Computed values

BaPr2NiO5 (#71) / r2SCAN+U+rVV10 / incompressibility 132 GPa
Li2PbSiO4 (#152) / r2SCAN meta-GGA / computed energy gap 3.46 eV
VCrC2 (#123) / DFT (PBEsol) / highest magnetic moment on any atom 0.60 μB / volume magnetization μ0M 0.00 T / abs(P(EF)) 0.00 % / energy of the lowest non-ferromagnetic order relative to the ferromagnetic state -6 meV per magnetic atom
PtIrTe3 (#166) / r2SCAN+rVV10 / formation energy -0.33 eV atom⁻¹
HgCd2Te2Se (#36) / r2SCAN+rVV10 / incompressibility 45 GPa
NaSbTe2 (R-3m) / the study of doping limits (r2SCAN+rVV10, against HSE06's band edges) / n-type doping limit below the conduction band minimum 0.48 eV / EF − EV at the p-type doping limit 0.25 eV
Cu9Al27As18Se17S (Pmm2), (001) surface / r2SCAN meta-GGA (remark: may be polar) / E_surf 0.65 J m⁻²
Er2Co2Sn (041) (#65) / r2SCAN meta-GGA / electron work function 3.66 eV
SiC6As2H18Cl4 (#14) / r2SCAN+rVV10 / crystal density 1.94 g/cm^3 / decomposition energy ΔEd (compound minus competing phases) 63 meV atom⁻¹ / energy of cohesion 3.74 eV atom⁻¹
chalcopyrite CdSiAs2 (#122), neutral cadmium vacancy (VCd), Cd-rich growth conditions / r2SCAN meta-GGA / defect formation energy 2.29 eV
Zn6VO4(PO4)3 (P1), W on V's site / r2SCAN, against HSE06's band edges / donor level below the CBM 1.34 eV / depth of the deepest CTL from the closest band edge 1.34 eV / defect luminescence band maximum 2.96 eV / defect capture barrier Eb (classical) 2.48 eV
Cu2CdO4 (I41/a) / HSE06 hybrid DFT / computed energy gap 1.75 eV
LuIn7Al24P32 (#215) / r2SCANh / computed SOC-corrected band gap 2.43 eV / crystal density 3.13 g/cm^3 / decomposition energy ΔEd (compound minus competing phases) 41 meV atom⁻¹
rutile SnO2 (P42/mnm) / r2SCANh / computed Eg (direct) 2.79 eV / crystal density 6.98 g/cm^3 / decomposition energy ΔEd (compound minus competing phases) -522 meV atom⁻¹; vs experimental value: band gap = 3.6 eV (300 K, optical), density = 6.99 g/cm³
GeTeSe (#11) / r2SCAN+rVV10 / formation energy -0.10 eV atom⁻¹
LiCuIn4 (001) (#140) / r2SCAN meta-GGA / electron work function 3.28 eV